DFT results

Crystal; Space group; System; Method; Remark; Result; measured
CdZnSbAs; P2₁2₁2₁; temperature: 600, bands: hse06, carriers: holes, doping: 19; AMSET without the carriers' screening of phonons (r²SCAN's bands fitted to HSE06's, without spin-orbit coupling); -; "AMSET thermopower at 600 K for 10¹⁹ cm⁻³ hole doping 298 μV/K; p-type PF_max (AMSET, 600 K) 26.4 μW/(cm K²); peak thermoelectric power factor (PF) for holes along the most favorable axis calculated with AMSET at 600 K 32.0 μW/(cm K²); AMSET p-type PF_best/PF_worst at 600 K and the optimal doping for the best axis 1.8; peak p-type ZT at 600 K with an assumed lattice thermal conductivity 0.91"; -
FeAsP; Pmn21; -; DFT (r2SCAN); -; "G-modulus 145 GPa; E 338 GPa"; -
alpha-magnesium antimonide; -; -; DFT (r2SCAN); -; compression modulus 46 GPa; bulk modulus = 38 GPa (trigonal CaAl2Si2-type, 300 K, equation of state fit to powder XRD)
Ir₇Pt₉BeSi₇; R3m; -; DFT (r2SCAN); -; average volume per atom 14.8 Å³ per atom; -
Al₄SiO₈; C2/m; temperature: 900; DFT (r2SCAN); -; "phonon thermal conductivity κph in the direction where it is highest, from the Boltzmann equation with r2SCAN at 900 K 12.07 W/m-K; mean κ_lat at 900 K with no phonon–isotope scattering (r2SCAN phonon BTE) 8.29 W/m-K; Γ_4ph/Γ_total of heat-carrying phonons at 900 K (r2SCAN, BTE) 10.4 %; phonon MFP at 50% of cumulative κL at 900 K from the Boltzmann transport equation with r2SCAN 9.9 nm; r2SCAN phonon thermal conductivity in the a direction at 900 K from Boltzmann transport theory 5.37 W/m-K; lattice thermal cond. κ_latt ∥ b (T = 900 K, r2SCAN, Boltzmann eq.) 12.07 W/m-K"; -
HgIn6Te4; P-1; -; r²SCAN+rVV10; -; calculated electronic band gap 0.00 eV; -
Nb₄Be₂C₅; P-3m1; -; linear response in r²SCAN; -; electron-phonon interaction constant λ 0.62; -
Ac₂O₂(O₂); C2/m; -; DFT (r2SCAN); -; compression modulus 114 GPa; -
skutterudite RuSb₃; -; -; DFT (r2SCAN); -; compression modulus 95 GPa; -
Mg₃B₅C; P-62m; spin-orbit: if heavy; DFT (r2SCAN); -; electrical resistivity of a square nanowire 8 nm wide at 300 K (r2SCAN, with any SOC correction) 19.5 micro-ohm cm; -
Sn5GeSi2; I-4; temperature: 300; hybrid DFT (HSE06); -; "lattice thermal conductivity along the most conductive direction at 300 K from the Boltzmann transport equation with HSE06 27.46 W/m-K; isotropic average of κl at 300 K in the absence of isotopic disorder (HSE06 Boltzmann transport calculation) 28.47 W/m-K; 4-phonon to total scattering rate ratio τ_4ph⁻¹/τ_tot⁻¹ for heat-carrying modes at 300 K (HSE06) 10 %; phonon mean-free-path at a normalised accumulated thermal conductivity of 0.5 at 300 K (Peierls–Boltzmann equation, HSE06) 806.5 nm; κ_lat (a axis, 300 K, HSE06 BTE) 27.46 W/m-K; lattice thermal conductivity along the b axis at 300 K from the Boltzmann transport equation with HSE06 27.46 W/m-K"; -
AcCoC₂; P4₁; -; r²SCAN+rVV10; -; net magnetization 0.00 Bohr magnetons per atom; -
cubic BAs; F-43m; carriers: holes; a model fitted to full electron-phonon transport (PBEsol, on bands fitted to HSE06's, with spin-orbit coupling); -; highest direction-averaged hole power factor (PF), modeled by a fit to full matrix elements 100 μW/(cm K²); -
Pt₂SnO₆; Pm; -; DFT (r2SCAN); -; "volumetric mass density 8.95 g/cc; decomposition energy ΔEd (compound minus competing phases) 56 meV/atom; cohesive energy (E_coh) 4.50 eV/atom"; -
Y6SbS6; R-3; -; DFT (r2SCAN); -; E_f -2.17 eV/atom; -
BC₂N(11-20) slab; R3m; -; DFT (r2SCAN); -; IP 5.54 eV; -
SrHfV₂O₈; P2₁/c; -; r²SCAN+U; -; "G-modulus 55 GPa; E 144 GPa"; -
V₄NiB₄; C2/m; spin-orbit: if heavy; DFT (r2SCAN); -; electrical resistivity of a square nanowire 8 nm wide at 300 K (r2SCAN, with any SOC correction) 34.3 micro-ohm cm; -
InSb3Te6; P21/m; -; r²SCAN+rVV10 with the gap of HSE06, with independent particles; -; "film extinction coefficient at 193 nm 1.76; index of refraction of the film at 193 nm 1.19"; -
molybdenum trioxide; I23; -; r²SCAN+U; -; average volume per atom 13.4 Å³ per atom; MoO3 (Pnma): volume = 12.68 Å³/atom (293 K, diffraction)
(C₂H₆)(CH₄)(HCl)₂(PBrF₂); P1; (110) surface plane; r²SCAN+rVV10; -; surface energy γ 0.08 J/m²; -
double perovskite Sr₂MgTeO₆; I4/m; -; DD-RSH-CAM with spin-orbit coupling; -; calculated electronic band gap 6.38 eV; -
ordered Ga₁.₅Al₀.₅O₃; R-3; -; hybrid DFT (HSE06); -; E_f -2.23 eV/atom; -
RbInAs₄(001) slab; C2; -; r²SCAN+rVV10; may be polar; surface energy γ 0.55 J/m²; -
Cs₂AgTaTe₄; C2; -; DD-r²SCANH with spin-orbit coupling; -; calculated electronic band gap 2.34 eV; -
ZnBeO2; P-4m2; temperature: 300, grain: 20; Boltzmann equation in PET-MAD, on a structure that the potential relaxed and DFT didn't; -; average lattice thermal conductivity at 300 K for a grain size of 20 nm (BTE, machine-learning potential) 13.08 W/m-K; -
BaSn₇S₈; Cm; temperature: 600, bands: hse06, carriers: holes, doping: 19; strained cells' levels (r²SCAN, without spin-orbit coupling); -; valence-band deformation potential 3.2 eV; -
Ac₂AgSbSe₅; Pnma; -; r²SCAN+rVV10; -; "volumetric mass density 7.25 g/cc; cohesive energy (E_coh) 4.38 eV/atom"; -
In₄S₃; C2/m; temperature: 600, bands: hse06, doping: 19; Boltzmann transport with scattering in proportion to the density of states (r²SCAN's bands fitted to HSE06's, with spin-orbit coupling); -; "n-type Seebeck coefficient S (10¹⁹ cm⁻³, 600 K, DOS-proportional scattering) -381 μV/K; S (p = 10¹⁹ cm⁻³, T = 600 K, 1/τ ∝ DOS) 294 μV/K"; -
Sr3Mg2CdZn3Sb6; Pnma; (100) surface; DFT (r2SCAN); may be polar; surface energy γ 0.52 J/m²; -
MgSn₂O₅; Cmcm; -; Boltzmann equation in r²SCAN; -; "Wigner coherence term as a fraction of the total lattice thermal conductivity at 300 K (r2SCAN, Boltzmann transport) 3.12 %; ratio of largest to smallest principal lattice thermal conductivity at 300 K from the phonon Boltzmann equation at the r²SCAN level 1.20; smallest principal value of the lattice thermal conductivity tensor at 300 K from the Boltzmann transport equation with r²SCAN 9.99 W/m-K; average phonon linewidth-to-frequency ratio at 300 K from the Boltzmann transport equation with r2SCAN 2.29 %; κl,avg at T = 300 K (r²SCAN) 11.17 W/m-K"; -
YTh₂H₆; P-3m1; spin-orbit: if heavy; the Boltzmann equation for a metal (on r²SCAN's electron-phonon coupling, with PBEsol's spin-orbit correction); -; "phonon-limited electrical resistivity at 300 K (r2SCAN, including any spin-orbit correction) 11.85 micro-ohm cm; lowest principal value of ρe-ph at 300 K from r2SCAN with any correction for spin-orbit interaction 11.06 micro-ohm cm; ratio of worst-direction to best-direction resistivity in r2SCAN, after any SOC correction 1.25; electronic mean free path ℓ at T = 300 K from r²SCAN, with any spin–orbit coupling correction included 21.3 nm; Drude relaxation time at 300 K (r2SCAN, with any spin-orbit correction) 37.3 fs; electrical resistivity of a square nanowire 8 nm wide at 300 K (r2SCAN, with any SOC correction) 40.5 micro-ohm cm"; -